First-principles data

formula; symmetry; system; experimental value; functional; result
cubic boron phosphide; -; -; thermal conductivity = 500 W/(m K) (cubic, 298 K); PBEsol; "orientation-averaged phonon thermal conductivity at 300 K 503.8 W m-1 K-1; Tr(κ_L)/3 at 300 K with zero isotopic mass variance 563.7 W m-1 K-1"
matlockite-type SrFCl; P4/nmm, No. 129; -; -; PET-OMAD-S+D3(BJ) (machine-learned potential); "orientation-averaged phonon thermal conductivity at 300 K 3.793 W m-1 K-1; phonon thermal conductivity perpendicular to the c-axis at 300 K 4.398 W m-1 K-1; lattice thermal conductivity parallel to c (300 K) 2.582 W m-1 K-1; Tr(κ_L)/3 at 300 K with zero isotopic mass variance 3.824 W m-1 K-1"
layered hexagonal MgMoN₂; -; -; -; PET-OMat-S (machine-learned potential); "orientation-averaged phonon thermal conductivity at 300 K 50.30 W m-1 K-1; phonon thermal conductivity perpendicular to the c-axis at 300 K 62.88 W m-1 K-1; lattice thermal conductivity parallel to c (300 K) 25.13 W m-1 K-1; Tr(κ_L)/3 at 300 K with zero isotopic mass variance 60.87 W m-1 K-1"
AlB2P2As; I-4m2; +1.5% uniaxial strain along [001]; -; PET-OMAD-S (machine-learned potential); "orientation-averaged phonon thermal conductivity at 300 K 102.9 W m-1 K-1; phonon thermal conductivity perpendicular to the c-axis at 300 K 122.3 W m-1 K-1; Tr(κ_L)/3 at 300 K with zero isotopic mass variance 104.9 W m-1 K-1"
w-boron arsenide; -; -; "BAs (F-43m): thermal conductivity = 2400 W/(m K) (295 K, nanosecond TDTR with no transducer); BAs (cubic, F-43m): thermal conductivity = 1300 W/(m K); BAs (zincblende, F-43m): thermal conductivity = 1180 W/(m K) (single crystal, 298 K, isotopically pure 11B, highest of many spots, time-domain thermoreflectance)"; PET-OMat-S (machine-learned potential); "orientation-averaged phonon thermal conductivity at 300 K 837.1 W m-1 K-1; phonon thermal conductivity perpendicular to the c-axis at 300 K 892.6 W m-1 K-1; lattice thermal conductivity parallel to c (300 K) 726.2 W m-1 K-1; Tr(κ_L)/3 at 300 K with zero isotopic mass variance 940.9 W m-1 K-1"
KLiSe; P4/nmm, No. 129; biaxial ε_∥ = +0.75%, (110) plane; -; PET-MAD-S 1.6 (machine-learned potential); "orientation-averaged phonon thermal conductivity at 300 K 3.440 W m-1 K-1; phonon thermal conductivity perpendicular to the c-axis at 300 K 4.153 W m-1 K-1; lattice thermal conductivity parallel to c (300 K) 2.015 W m-1 K-1; Tr(κ_L)/3 at 300 K with zero isotopic mass variance 3.574 W m-1 K-1"
Ca3PCl3; Pm-3m; -; -; PET-MAD-S 1.6+D3(BJ) (machine-learned potential); "orientation-averaged phonon thermal conductivity at 300 K 4.550 W m-1 K-1; Tr(κ_L)/3 at 300 K with zero isotopic mass variance 4.630 W m-1 K-1"
lithium barium fluoride; Pm3̄m, No. 221; uniaxial [001] strain of +2%; -; PET-OMat-S (machine-learned potential); "orientation-averaged phonon thermal conductivity at 300 K 1.887 W m-1 K-1; phonon thermal conductivity perpendicular to the c-axis at 300 K 2.008 W m-1 K-1; lattice thermal conductivity parallel to c (300 K) 1.644 W m-1 K-1; Tr(κ_L)/3 at 300 K with zero isotopic mass variance 1.894 W m-1 K-1"
ordered Sn₀.₅Ge₀.₅O₂; Cmmm, No. 65; -; -; PET-OMat-S (machine-learned potential); "orientation-averaged phonon thermal conductivity at 300 K 24.23 W m-1 K-1; Tr(κ_L)/3 at 300 K with zero isotopic mass variance 25.04 W m-1 K-1"
wurtzite zinc sulfide; -; uniaxial [0001] strain of -3%; "ZnS (cubic, F-43m): thermal conductivity = 27 W/(m K) (single crystal, undoped); unstrained ZnS (wurtzite, P63mc): thermal conductivity = 27 W/(m K) (in the basal plane); unstrained ZnS (zincblende, F-43m): thermal conductivity = 26.4 W/(m K) (273 K)"; PET-OMat-S (machine-learned potential); "orientation-averaged phonon thermal conductivity at 300 K 32.70 W m-1 K-1; phonon thermal conductivity perpendicular to the c-axis at 300 K 33.28 W m-1 K-1; lattice thermal conductivity parallel to c (300 K) 31.54 W m-1 K-1; Tr(κ_L)/3 at 300 K with zero isotopic mass variance 35.91 W m-1 K-1"
InAl₂As₃; I4̄m2, No. 119; -; -; PET-OMAD-S (machine-learned potential); "orientation-averaged phonon thermal conductivity at 300 K 16.56 W m-1 K-1; phonon thermal conductivity perpendicular to the c-axis at 300 K 18.86 W m-1 K-1; Tr(κ_L)/3 at 300 K with zero isotopic mass variance 16.58 W m-1 K-1"
Ga₃P₂Sb; Imm2, No. 44; -; -; PET-OMat-S (machine-learned potential); "orientation-averaged phonon thermal conductivity at 300 K 24.61 W m-1 K-1; Tr(κ_L)/3 at 300 K with zero isotopic mass variance 25.61 W m-1 K-1"